SrGe2 (P6/mmm) / PW91 / electronic density of states near the Fermi level (within about 0.2 eV) 0.439 states/eV per atom / mean carrier speed at the Fermi energy 7.241 10⁵ m/s
Ru2RhPt (I4/mmm) / WC+SOC / electronic density of states near the Fermi level (within about 0.2 eV) 1.207 states/eV per atom / mean carrier speed at the Fermi energy 4.593 10⁵ m/s
Hf2ZrC3 (P-3m1) / GGA-PBEsol / electronic density of states near the Fermi level (within about 0.2 eV) 0.145 states/eV per atom / arithmetic mean of the Voigt and Reuss shear moduli 182.2 GPa / Hill Young's modulus EH 439.3 GPa / C11 484.9 GPa / C12 123.4 GPa / C13 137.6 GPa
LaRh2Si2 (I4/mmm) / GGA-PBEsol / electronic density of states near the Fermi level (within about 0.2 eV) 0.522 states/eV per atom / direction-averaged Drude plasma frequency 4.018 eV / in-plane Drude plasma frequency 3.457 eV / unscreened plasma frequency along c 4.953 eV / bulk resistivity × MFP, directional mean 14.36 10⁻¹⁶ Ω m² / bulk resistivity × MFP, basal plane 17.08 10⁻¹⁶ Ω m²
breithauptite (NiSb) / GGA-PBEsol / electronic density of states near the Fermi level (within about 0.2 eV) 0.503 states/eV per atom / mean carrier speed at the Fermi energy 6.212 10⁵ m/s / arithmetic mean of the Voigt and Reuss shear moduli 56.46 GPa / Hill Young's modulus EH 147.8 GPa / C11 196.0 GPa / C12 105.5 GPa
TiB2 (P6/mmm), lattice fixed to that of ZrB2 / BLYP / electronic density of states near the Fermi level (within about 0.2 eV) 0.170 states/eV per atom / mean carrier speed at the Fermi energy 3.985 10⁵ m/s
ScPd2Ga (Fm-3m) / LDA / electronic density of states near the Fermi level (within about 0.2 eV) 0.477 states/eV per atom / mean carrier speed at the Fermi energy 6.240 10⁵ m/s
D022 VAl3 / GGA-PBE / electronic density of states near the Fermi level (within about 0.2 eV) 0.206 states/eV per atom / mean carrier speed at the Fermi energy 2.123 10⁵ m/s
Pt (Fm-3m), +2.4% biaxial strain in the (001) plane / LDA / electronic density of states near the Fermi level (within about 0.2 eV) 1.741 states/eV per atom / mean carrier speed at the Fermi energy 4.365 10⁵ m/s / direction-averaged Drude plasma frequency 8.936 eV / in-plane Drude plasma frequency 8.895 eV / unscreened plasma frequency along c 9.018 eV / bulk resistivity × MFP, directional mean 3.503 10⁻¹⁶ Ω m²; vs measured: unstrained Pt (Fm-3m): plasma energy = 5.1 eV, plasma energy = 5.15 eV (Drude fit by eye to infrared optical constants), plasma energy = 6.6 eV (300 K, infrared Drude fit)
WMoIrPt (Pmm2) / GGA-PBE / electronic density of states near the Fermi level (within about 0.2 eV) 0.538 states/eV per atom / mean carrier speed at the Fermi energy 5.043 10⁵ m/s
θ-TaN (P-6m2) / LDA / electronic density of states near the Fermi level (within about 0.2 eV) 0.038 states/eV per atom
Ba (Im-3m), at 6 GPa / PBEsol+SOC / electronic density of states near the Fermi level (within about 0.2 eV) 1.128 states/eV per atom